Compound & Symmetry & Case & Method & Remark & Result & expt. \\
\hline
Cu$_{2}$SSnTe$_{2}$ & Cmc2$_{1}$, #36 & - & r²SCAN & - & average volume per atom 26 A^3/atom & - \\
AgHf$_{2}$Mo & P4/mmm, #123 & - & PBEsol & - & Debye temperature derived from elastic moduli 255.4 K & - \\
MoPt$_{4}$ & I4/m, #87 & - & MEAM (force field) & - & elastic stiffness coefficient c$_{44}$ 86.85 GPa; Poisson's ratio (Hill) 0.386; v$_{L}$ (polycrystal) 4.291 km s⁻¹; transverse elastic wave velocity in the polycrystal 1.847 km s⁻¹; Debye temperature derived from elastic moduli 252.4 K & - \\
Mg2CdHgSe4 & I-4 & - & rev-vdW-DF2 & - & average volume per atom 28 A^3/atom & - \\
C$_{2}$CrMoNbV & P4mm, #99 & - & MACE-MPA-0 (machine-learned potential) & - & bulk modulus K 278 GPa & - \\
AlIrLiTa & F$\bar{4}$3m, #216 & - & HSE06 & - & calculated minimum direct energy gap 2.084 eV & - \\
zinc-blende AlSb & - & applied [110]–[001] shear of +2.25% & PBEsol & without LO-TO splitting & highest optical phonon frequency at Γ 314 1/cm & unstrained AlSb (F-43m): highest zone-centre phonon = 319 cm⁻¹ (infrared reststrahlen reflectivity) \\
NbHfS4 & P-6m2 & - & rVV10 & - & DOS within ~0.2 eV of E$_{F}$ 0.585 states/eV per atom; isotropic shear modulus μ (Hill approximation) 20.33 GPa; E$_{VRH}$ 53.37 GPa; elastic stiffness coefficient c$_{11}$ 153.3 GPa; elastic stiffness coefficient c$_{12}$ 58.10 GPa; elastic stiffness coefficient c$_{13}$ 12.53 GPa & - \\
Y2ZnIn & P4/mmm & - & vdW-DF-cx & - & bulk modulus K 65 GPa & - \\
BiCdK$_{3}$MgO$_{6}$ & C2, #5 & - & PBEsol & - & isotropic shear modulus μ (Hill approximation) 45.02 GPa; E$_{VRH}$ 114.5 GPa; Poisson's ratio (Hill) 0.272; v$_{L}$ (polycrystal) 5.166 km s⁻¹; transverse elastic wave velocity in the polycrystal 2.891 km s⁻¹ & - \\
CsH$_{4}$N$_{2}$Rb & Pm, #6 & - & PET-OMAD-S (machine-learned potential) & - & average volume per atom 16 A^3/atom & - \\
NaLi2AuI4 & I-42m & - & PBEsol & - & min. optical phonon freq. at Γ (imag. as negative) 18.48 1/cm; average ε$_{∞}$ 3.876; static refractive index n(0) averaged over directions 1.969; linear birefringence (e-ray index minus o-ray index) 0.051 & - \\
zinc-blende GeSi & F$\bar{4}$3m, #216 & external pressure of 6 GPa & PBEsol & - & isotropic shear modulus μ (Hill approximation) 59.98 GPa; E$_{VRH}$ 151.6 GPa; elastic stiffness coefficient c$_{11}$ 164.7 GPa; elastic stiffness coefficient c$_{12}$ 77.89 GPa; elastic stiffness coefficient c$_{44}$ 74.51 GPa & - \\
CSiTi$_{2}$ & P4/mmm, #123 & - & TPSS & - & DOS within ~0.2 eV of E$_{F}$ 0.193 states/eV per atom; mean magnitude of the group velocity on the Fermi surface 3.566 10⁵ m/s & - \\
Ba$_{2}$CuZn & R3m, #160 & external pressure of 3 GPa & r²SCAN & - & volumetric strain -15.97 % & - \\
GeSbScSe$_{4}$ & R3m, #160 & - & rVV10 & - & bulk modulus K 39 GPa & - \\
O$_{3}$PdSr & P6$_{3}$22, #182 & - & PBEsol & without LO-TO splitting & highest optical phonon frequency at Γ 609 1/cm & - \\
Al$_{7}$P$_{5}$Sb$_{2}$ & R3m, #160 & - & PET-MAD-S 1.6 (machine-learned potential) & - & isotropic shear modulus μ (Hill approximation) 37.59 GPa; E$_{VRH}$ 95.48 GPa; elastic stiffness coefficient c$_{11}$ 121.0 GPa; elastic stiffness coefficient c$_{12}$ 43.36 GPa; elastic stiffness coefficient c$_{13}$ 37.61 GPa; elastic stiffness coefficient c$_{33}$ 144.5 GPa & - \\
Mo2Pt2Se7Te & P3m1 & - & LDA & doubtful: it includes the strain energy of another functional's geometry & formation energy -0.3 eV/atom & - \\
AgCuSnTi & F$\bar{4}$3m, #216 & at the lattice parameters of TiRhCuSn & r²SCAN & doubtful & net magnetic moment μ 0.1 μB per atom & - \\
CoNiPt$_{2}$ & P2/m, #10 & (001) biaxial strain, ε$_{∥}$ = +2.4%, ε$_{⊥}$ = 0 & HSE06 & - & net magnetic moment μ 0.9 μB per atom & - \\
Ag$_{3}$Pd$_{2}$ & R$\bar{3}$m, #166 & - & PBEsol+DMFT & - & largest paramagnetic-state d-shell local moment at long times 0.015 μB; max. d-shell μ$_{inst}$ 0.596 μB; quasiparticle mass renormalization 1.031 & - \\
defect chalcopyrite Ga$_{2}$MnS$_{4}$ & - & +3% equibiaxial strain in (001) & HSE06 & doubtful: two programs disagree under PBEsol & mean nearest-neighbour distance 2.313 Å; shortest Ga–neighbor distance in the first coordination shell 2.284 Å; maximum first-shell Ga–neighbour separation r$_{max}$ 2.299 Å & - \\
Ge$_{2}$NbSi$_{6}$Ta$_{2}$W & I4mm, #107 & - & PBEsol+DMFT & - & largest paramagnetic-state d-shell local moment at long times 0.099 μB; max. d-shell μ$_{inst}$ 1.714 μB; quasiparticle mass renormalization 1.020 & - \\
Ge$_{2}$N$_{2}$O & Cmc2$_{1}$, #36 & - & PBEsol & - & Debye temperature derived from elastic moduli 497.8 K & - \\
F$_{6}$MgSn & R$\bar{3}$, #148 & - & PBEsol & - & average volume per atom 14 A^3/atom & - \\
Zn$_{3}$RuCdCa & No. 160 & - & vdW-DF-cx & - & DOS within ~0.4 eV of E$_{F}$ 0.389 states/eV per atom & - \\
Rh$_{2}$TaZn & I4/mmm, #139 & - & r²SCAN & - & DOS within ~0.2 eV of E$_{F}$ 0.292 states/eV per atom; mean magnitude of the group velocity on the Fermi surface 6.725 10⁵ m/s & - \\
CuMo$_{3}$ & P2/m, #10 & - & r²SCAN & - & DOS within ~0.2 eV of E$_{F}$ 0.714 states/eV per atom; mean magnitude of the group velocity on the Fermi surface 4.131 10⁵ m/s & - \\
AgGa$_{3}$Sc$_{2}$ & Pmm2, #25 & - & HSE06 & - & min. optical phonon freq. at Γ (imag. as negative) 81.25 1/cm & - \\
LaPbO2Cl & P21/m & - & r2SCAN+rVV10 & - & calculated VBM–CBM gap 3.5 eV & - \\
CCd$_{2}$ & Fm$\bar{3}$m, #225 & - & r²SCAN & - & calculated VBM–CBM gap 0.0 eV & - \\